DFT results

RuRhNi2(100) surface (I-4m2, No. 119), 5.4 Å thick film; r²SCAN+rVV10; calculated energy band gap: 0.0 eV
Ti2TaW2Mo4 (C2/m, No. 12); r²SCAN+SOC; calculated energy band gap: 0.0 eV
TiAu2Al (P4/mmm, No. 123); PBEsol+SOC; calculated energy band gap: 0.0 eV
Sr4RhAg2, (110) thin film, ~13 Å thick, indexed on the ordered crystal's axes, outermost Sr replaced by Ba; LDA; calculated energy band gap: 0.0 eV
Sr2ScBiO6 (R-3, No. 148); HSE06; calculated energy band gap: 3.9 eV
Sr2CeIrO6 (P21/c), (010) surface, 8.8 Å film; HSE06 (remark: doubtful); calculated energy band gap: 0.5 eV [observed: bulk Sr2CeIrO6 (P21/c): band gap 0.3 eV (activation fit to high-temperature resistivity)]
Sr2Au2Bi, (110) thin film, ~14 Å thick, indexed on the ordered crystal's axes, outermost Sr replaced by La; HISS; calculated energy band gap: 0.0 eV
Mg2Pd5Al (Pbam, No. 55); optB88-vdW; calculated energy band gap: 0.0 eV
FeCoPt4Ni4 (P4mm), (110) surface, 3.8 Å film; PBEsol; calculated energy band gap: 0.0 eV
Ba2AuP(110) surface (Fm-3m, No. 225), 16.5 Å thick film; PBEsol; calculated energy band gap: 0.5 eV
La2Rh2Au (Cmmm), (110) surface, 7.6 Å film; HISS; calculated energy band gap: 0.0 eV
CdSnHg2Se4 (Pmn21), (110) surface, 11.4 Å film; HSE12s; calculated energy band gap: 1.7 eV
In4GaP2As3 (C2), (100) surface, 9.3 Å film; HISS; calculated energy band gap: 1.6 eV
ZrNb3Al2C2(11-20) surface (P3m1, No. 156), 6.3 Å thick film; HSE06; calculated energy band gap: 0.0 eV
LaCuS2(11-20) surface (P3m1, No. 156), 8.1 Å thick film; HSE06; calculated energy band gap: 2.7 eV
PdNiF6 (R-3), (10-10) surface, 5.7 Å film; HSE12; calculated energy band gap: 0.4 eV